First-principles data

Calculations on the Sr<sub>5</sub>SSe<sub>4</sub>(100) surface (#139) (8.7 Å thin film) with HISS yield a calculated direct gap E<sub>g</sub>,dir of 3.026 eV.
With TASK, we obtain for the (100) surface of Rb2UO4 (I4/mmm) (4.3 Å film) a calculated direct gap E<sub>g</sub>,dir of 2.398 eV.
With HSE03, we obtain for the BaSnNb<sub>2</sub>O<sub>8</sub>(100) surface (#12) (9.0 Å thin film) a calculated direct gap E<sub>g</sub>,dir of 2.774 eV.
With mTASK, we obtain for the SnGeO<sub>4</sub>(001) surface (#47) (9.8 Å thin film) a calculated direct gap E<sub>g</sub>,dir of 2.455 eV.
Calculations on the AgBi<sub>3</sub>O<sub>4</sub>Br<sub>2</sub>(110) surface (#38) (5.9 Å thin film) with HSE06 yield a calculated direct gap E<sub>g</sub>,dir of 3.142 eV.
With HISS, we obtain for the Sr<sub>2</sub>AlGeP(010) surface (#11) (4.2 Å thin film) a calculated direct gap E<sub>g</sub>,dir of 0.850 eV.
Calculations on the Ca<sub>3</sub>Sc<sub>2</sub>HfAs<sub>6</sub>(010) surface (#12) (11.8 Å thin film) with optPBE-vdW yield a calculated direct gap E<sub>g</sub>,dir of 0.477 eV.
Calculations on the (010) surface of CsK2Cl3 (Immm) (6.6 Å film) with HSE06 yield a calculated direct gap E<sub>g</sub>,dir of 5.928 eV.
Calculations on the Na<sub>3</sub>AuO<sub>2</sub>(100) surface (#136) (9.7 Å thin film) with r2SCAN+D3(BJ)-ATM yield a calculated direct gap E<sub>g</sub>,dir of 1.775 eV.
Calculations on the (10-11) surface of LiSnAs (R-3m) (7.2 Å film) with GGA-PBEsol yield a calculated direct gap E<sub>g</sub>,dir of 0.341 eV.
With HSE06+D3, we obtain for H<sub>2</sub>HgNCl (#51) a calculated direct gap E<sub>g</sub>,dir of 3.973 eV.
With HSE12, we obtain for SiP (#160) a calculated direct gap E<sub>g</sub>,dir of 3.051 eV and a harmonic mean of the directional hole effective masses of 0.420 m0. Measurements on SiP (Cmc21) find a band gap of 1.71 eV.